Mg$_{3}$Mn$_{5}$O$_{4}$(BO$_{3}$)$_{4}$ in P1
functional: r2SCAN+U
volume: 10 Å³ per atom

scheelite-type BaMoO4 in I41/a
functional: r2SCAN+U+rVV10
volume: 16 Å³ per atom
experimental value: volume 16.67 Å³/atom (298 K, diffraction)